Simulation summary

Formula	Space group	Case	Theory	Remark	Result	experiment
VPdGeSi	Pmn21	-	GGA-PBEsol	without LO-TO splitting	top zone-centre optical mode 386 cm⁻¹	-
Mo1 Nb3 Ru2	Cmmm	biaxial ε_∥ = +1.5%, (001) plane	AM05	-	average DOS within approximately ±0.2 eV of the Fermi level 0.788 states/eV per atom	-
Al1 Ba3 O1	Pm-3m	-	GGA-PBEsol	-	V/N 31.1 Å³ per atom	-
NiPdZn2As2	P-4m2	+0.75% uniaxial strain along [100]	PET-OMat-S (machine-learned potential)	-	strain energy E_s 0.205 meV per atom; uniaxial stress (+ tensile, − compressive) 0.541 GPa	-
Ag1 Hg1 O4 Sb1	I-4	-	GGA-PBEsol	-	V/N 16.5 Å³ per atom	-
MoPdSe4	P21/c	-	HSE	-	V/N 19.2 Å³ per atom	-
Hg1 Se1	P42/mnm	-	HSE	doubtful: it includes the strain energy of another functional's geometry	heat of formation -0.27 eV atom⁻¹	Hg1 Se1 (sphalerite, F-43m): formation enthalpy -58.6 kJ/mol
Cd1 Hg3 S6 Zn2	P3m1	-	PET-MAD-S 1.6 (machine-learned potential)	without LO-TO splitting	top zone-centre optical mode 328 cm⁻¹	-
Hf2MnPd	Fm-3m	-	PET-OMat-S (machine-learned potential)	-	lowest zone-centre optic mode frequency (negative when imaginary) 142.6 cm⁻¹	-
Bi3 Ge2 Mg2 P1	C2	[001]–[010] shear strain: +2.25%	M11	doubtful	theoretical direct band gap 3.821 eV	-
La1 Ni1 O3	Imma	[010]–[001] shear strain: +2.25%	PBEsol+DMFT	-	theoretical electronic band gap 0.00 eV	unstrained La1 Ni1 O3 (R-3c): band gap 0 eV (a metal, no gap)
Rb3OI	Pm-3m	-	HSE	-	V/N 35.3 Å³ per atom	-